CuInF6 [No. 148] was studied in r²SCAN, where its D_calc equals 4.87 g/cc, its E_hull (compound itself excluded from the hull) equals 9 meV atom⁻¹ and its E_coh equals 3.67 eV atom⁻¹.
La3MgCo3C3 [No. 47] was studied in r²SCAN, where its atomic volume equals 19.1 Å^3/atom.
RaBa2AsAt3 [No. 47] was studied in HSE06, where its theoretical direct band gap equals 1.70 eV.
Ba3Ge2N2 [No. 11] was studied in PBE, where its atomic volume equals 26.4 Å^3/atom. Measurements on it find a volume of 25.83 Å³/atom (diffraction).
Within r²SCAN, Na3AuTe [No. 129] is found to have an atomic volume of 27.9 Å^3/atom.
Within r²SCAN+rVV10, BiRhSe [No. 198] is found to have an enthalpy of formation of -0.50 eV atom⁻¹.
Ti5SiSb2 [No. 140] was studied in PBE, where its total magnetic moment per atom equals 0.00 μB/atom.
NaHF(BF4) [No. 7] was studied in HSE06, where its theoretical direct band gap equals 10.17 eV.
Within HSE06, rocksalt SrTe [No. 225] is found to have a theoretical E_gap of 2.44 eV. Experimentally, SrTe (Fm-3m) has a smallest direct gap of 3.6 eV (optical spectroscopy).
K2SeBr6 [No. 147] was studied in G0W0 with spin-orbit coupling, where its theoretical E_gap equals 3.16 eV.
rhombohedral YOF was studied in r²SCAN, where its D_calc equals 5.23 g/cc, its E_hull (compound itself excluded from the hull) equals -27 meV atom⁻¹ and its E_coh equals 6.81 eV atom⁻¹. Experimentally, YOF (R-3m) has a density of 5.23 g/cm³ (rhombohedral, powder, X-ray density, X-ray diffraction).
Within r²SCAN, antiperovskite Fe3PdN is found to have a total magnetic moment per atom of 1.76 μB/atom.
EuRhPd [No. 91] was studied in r²SCAN, where its enthalpy of formation equals -0.62 eV atom⁻¹.
Within diffusion Monte Carlo on cohesion (with LDA's fixed nodes), Be2SeS [No. 122] is found to have a diffusion Monte Carlo cohesive energy of 4.18 eV atom⁻¹.
LiOs2 [P-3m1] was studied in r²SCAN, where its bulk modulus B equals 160 GPa.
Within G₀W₀@r²SCAN, before the exciton, vacancy-ordered double perovskite Rb2SnBr6 is found to have a one-shot GW bandgap before subtracting the exciton binding energy of 3.51 eV.
Ti2Mn4Pd2Au [No. 139] was studied in r²SCAN, where its D_calc equals 8.69 g/cc, its E_hull (compound itself excluded from the hull) equals 30 meV atom⁻¹, its E_coh equals 4.15 eV atom⁻¹ and its density of states at the Fermi energy equals 0.46 per eV per atom.
Within r²SCAN+U, Li3Ni3MnO8 [No. 12] is found to have a theoretical direct band gap of 0.79 eV.
PrPt2Si2 [No. 129] was studied in PBE (remark: 4f moments left out), where its total magnetic moment per atom equals 0.00 μB/atom.
MnInCrI6 [No. 163] was studied in r²SCAN+U+rVV10, where its total magnetic moment per atom equals 0.00 μB/atom.
Within r²SCAN, Tl2(BF4)F [I-42m] is found to have an atomic volume of 18.4 Å^3/atom.
Within HSEsol, Rb2S2 [No. 71] is found to have a theoretical E_gap of 2.74 eV.
IBrCl2 [P-1] was studied in rev-vdW-DF2, where its total magnetic moment per atom equals 0.00 μB/atom.
Within r²SCAN+rVV10, CsNdMo2O8 [No. 49] (remark: 4f moments left out) is found to have a total magnetic moment per atom of 0.00 μB/atom.
Within r²SCAN linear response, mean field, RbFe2Te3 [No. 63] is found to have a mean-field T_N from linear-response exchange constants of 1566 K.
Within r²SCAN, LiFe(CN2)2 [Pnnm] is found to have a D_calc of 2.86 g/cc, an E_hull (compound itself excluded from the hull) of 65 meV atom⁻¹ and an E_coh of 5.29 eV atom⁻¹.
Within r²SCAN+rVV10, AlO(OH) [P21] is found to have a total magnetic moment per atom of 0.00 μB/atom.
Within r²SCAN, M-type LuTaO4 is found to have a D_calc of 9.82 g/cc, an E_hull (compound itself excluded from the hull) of -60 meV atom⁻¹ and an E_coh of 7.46 eV atom⁻¹. In the lab, LuTaO4 (phase not stated) shows a density of 9.75 g/cm³.
Within r²SCAN+D4, PHCl8 [No. 8] is found to have an enthalpy of formation of -0.65 eV atom⁻¹.
Bi2Al2Cr2O9 [No. 3] was studied in r²SCAN (remark: the magnetic order is undecided), where its total magnetic moment per atom equals 0.00 μB/atom.
Fe2GeN3 [No. 44] was studied in r²SCAN, where its total magnetic moment per atom equals 0.00 μB/atom.
Within HSE06, TlNbS3 [P63mc] is found to have a theoretical direct band gap of 0.56 eV.